DFT results

Ba2ZnWO6 (Fm-3m) / r2SCAN meta-GGA / static ε$_{r}$: 30; vs measured: static permittivity = 29.1 (ceramic, at 6.8 GHz, sintered at 1330 C)
GaDy$_{4}$SbS$_{9}$ (Aea2, #41) / vdW-DF3-opt2 / lattice constant a: 13.432 Å / lattice parameter b: 13.720 Å / lattice parameter c: 13.944 Å; vs measured: a = 13.476, b = 13.81, c = 14.011 Å (293 K, diffraction, on the paper's own axes)
CsCl-type AlRu / MACE-MPA-0 (a learned potential that was trained on PBE), at its own relaxed structure and not DFT's / E$_{f}$: -0.7 eV atom⁻¹; vs measured: formation enthalpy = -109 kJ/mol (calorimetry)
La3CuGeSe7 (P63) / vdW-DF-cx / cell volume per atom: 25 Å³/atom; vs measured: volume = 25.46 Å³/atom (diffraction)